TPSSh run on Hg2 Mg1 Se4 Zn1 [#5] finished: computed band-gap energy = 1.19 eV
DFT (PBEsol) run on Bi1 O5 Tl2 [#15], -0.75% uniaxial strain along [100] finished: computed band-gap energy = 0.00 eV
SOGGA run on Ag2 Ba1 Se2 Si1 Te2 [#42], +3% uniaxial strain along [001] finished: strain energy Es = 1.661 meV per atom, uniaxial stress (tension positive) = 0.655 GPa
AM05 run on C2 Hf2 N1 V1 [#44], on the lattice of Hf2NbC2N finished: electronic DOS in a window of about ±0.2 eV centered on the Fermi energy = 0.444 states/eV per atom
DFT-LDA run on rock-salt ZrN [Fm-3m] finished: average volume per atom = 11.6 Å³/atom; vs observed: volume = 11.99 Å³/atom (diffraction)
HSE12s run on Cu2 Sn2 Y1 [#129], -2% biaxial strain in the (001) plane finished: computed band-gap energy = 0.00 eV
OFR2 run on As1 B2 P3 Sb2 [#156], on the lattice of Al2B2P3As finished: electronic DOS in a window of about ±0.2 eV centered on the Fermi energy = 0.334 states/eV per atom
DFT-LDA run on MnN [I4/mmm], +2% biaxial strain in the (100) plane finished: electronic DOS in a window of about ±0.4 eV centered on the Fermi energy = 0.707 states/eV per atom, maximum local spin moment = 2.769 μB; vs observed: unstrained MnN (theta-MnN, tetragonally distorted NaCl type, I4/mmm): ordered moment = 3.3 μB (for Mn, 300 K, neutron powder diffraction)
HSE06 hybrid DFT run on C14H18Br2I2N2 [P-1] finished: computed band-gap energy = 3.56 eV
GW (G0W0 from HSE06) run on Cl6 Cs1 Hg1 Sb1 [#149] finished: computed band-gap energy = 4.69 eV
DFT (PBEsol) run on Fe1 Mn1 Ni1 Pt1 [#47], at 3 GPa finished: average volume per atom = 12.1 Å³/atom
vdW-DF2 run on CeIrAl4Ga2 [P4/mmm], +4.5% shear strain between [110] and [001] finished: electronic DOS in a window of about ±0.2 eV centered on the Fermi energy = 1.243 states/eV per atom, strain energy Es = 5.909 meV per atom, shear stress τ = 2.113 GPa